First-principles data

Crystal  Symmetry  System  Theory  Result  expt.
WS2  P63/mmc  -  HSE06+D3  calculated least direct gap 2.40 eV; calculated band gap with spin-orbit coupling 1.24 eV; density 8.19 g/cm³; energy above competing phases -911 meV/atom  smallest direct gap = 1.97 eV (roughly, as the A exciton's energy, at an unstated temperature, by spectroscopic ellipsometry, on exfoliated multilayer flakes), band gap = 1.4 eV (indirect, bulk), density = 7.5 g/cm³ (hexagonal, 298 K)
Y3AlO6  Cmc21  -  DFT-HSE06  volume 13 Å³/atom  -
Cu3In  Pmmn  -  DFT-r2SCAN  root-mean-square Fermi velocity 10.75 10⁵ m/s; plasma frequency along a 8.70 eV; plasma frequency along b 7.74 eV; plasma frequency along c 8.22 eV  -
Ba2ZnSb2  Ibam  -  DFT-HSE06  lattice thermal conductivity in its best direction at 300 K by the Boltzmann equation in HSE06 1.55 W/(m K)  -
Ag3Nb7O19  P63/m  -  r²SCAN+rVV10  density 6.10 g/cm³; energy above competing phases 34 meV/atom; cohesive energy 6.31 eV/atom  -
PbLa3O2  I4/mmm  -  DFT-r2SCAN  density 7.58 g/cm³; energy above competing phases 7 meV/atom; cohesive energy 5.76 eV/atom; states at Fermi level 0.35 per eV per atom  -
Hf6ON2  P-31m  gap: HSE06  r²SCAN, with independent particles  thickness for an optical density of 3 at 193 nm 61 nm; film's refractive index n at 193 nm 2.08; film's extinction coefficient k at 193 nm 1.72  -
VMo2O6  P42/mnm  -  r²SCAN+U+rVV10  net magnetic moment 0.6 μB/atom  -